germanium selenide (space group P6_3mc)
functional: DFT-r2SCAN
calculated band gap: 0.90 eV
experiment: GeSe (orthorhombic, Pnma): band gap = 1.14 eV (single crystal)

w-boron nitride, -1.5% isotropic strain within the (0001) plane
functional: DFT-PBEsol
calculated band gap: 4.79 eV
experiment: unstrained BN (hexagonal (h-BN), P63/mmc): band gap = 5.8 eV (reflection)

Ag3CuIn4 (space group Pmm2), +1.5% isotropic strain within the (001) plane
functional: DFT-PBE
calculated band gap: 0.00 eV

potassium tetrafluorocuprate(II) (space group P2_1/c)
functional: PBE+U
calculated band gap: 4.00 eV

Y3CF5 (space group P-62m)
functional: DFT-PBEsol
calculated band gap: 1.23 eV

WSeTe (space group P6_3mc), under uniaxial strain of +1% in the [11-20] direction
functional: GW (G0W0 from PBE)
calculated band gap: 0.97 eV

MoSi2-type OsAl2, under biaxial strain of +1.6% in the (001) plane, other dimensions fixed
functional: HSE06+D3(BJ)+SOC
remark: doubtful: the step to a band edge, which was taken from another method's bands, may not hold here
calculated band gap: 0.99 eV

LiAgGa2S4 (space group I-42m), +1.2% biaxial strain in the (001) plane
functional: HSE06@PBE
calculated band gap: 2.50 eV